Calculated properties

Hf5Sb4 (space group P63/mcm) / DFT-HSE06 / bulk elastic modulus: 120 GPa
silver gallium disulfide (space group P3m1) / DFT-PBEsol / bulk elastic modulus: 85 GPa; vs experiment: AgGaS2 (I-42d): bulk modulus = 60 GPa (give or take 8, by high-pressure x-ray diffraction)
HfTiAl (space group P63/mmc) / MACE-MPA-0 (machine-learned potential) / bulk elastic modulus: 133 GPa
L12 PdCu3 (space group Pm-3m) / HSE12s / bulk elastic modulus: 130 GPa
SnTe (space group P63/mmc) / DFT-r2SCAN / bulk elastic modulus: 40 GPa; vs experiment: SnTe (Fm-3m): bulk modulus = 37.8 GPa (isotropic average of measured elastic constants)
Ir1 Ru1 Sc2 (space group Fm-3m) / DFT (LDA) / bulk elastic modulus: 184 GPa
IrCu (space group Pm-3m) / DFT-PBEsol / bulk elastic modulus: 270 GPa
Mg1 S4 Se1 Zn4 (space group Imm2) / PET-MAD-S 1.6 (machine-learned potential) / bulk elastic modulus: 69 GPa
Nb8 Rh1 (space group Fmmm) / DFT-PBEsol / bulk elastic modulus: 198 GPa
Au2 In1 Pd1 (space group I4/mmm) / DFT-HSE06 / bulk elastic modulus: 132 GPa
UV2 (space group Fd-3m) / DFT-PBEsol / bulk elastic modulus: 161 GPa
aluminium antimonide / DFT-r2SCAN / bulk elastic modulus: 56 GPa; vs experiment: bulk modulus = 58.2 GPa